Calculated properties

Task: estimate the DFT-PBEsol result for nickel.
Answer: elastic constant C12 183.3 GPa, elastic constant C44 146.4 GPa, largest spin moment on one atom 0.591 μB, Poisson's ratio (Hill average) 0.297, longitudinal speed of sound in a polycrystal 6.267 km/s and transverse speed of sound in a polycrystal 3.365 km/s
Experimentally, it has a C12 of 147.3 GPa (single crystal, 293 K, adiabatic), a C44 of 123.5 GPa (fcc, single crystal, 300 K, adiabatic), an ordered moment of 0.6 μB (for Ni, reduced to saturation at 0 K), a Poisson's ratio of 0.306 (293 K), a longitudinal speed of sound of 6040 m/s (298 K) and a transverse speed of sound of 3 km/s (isotropic).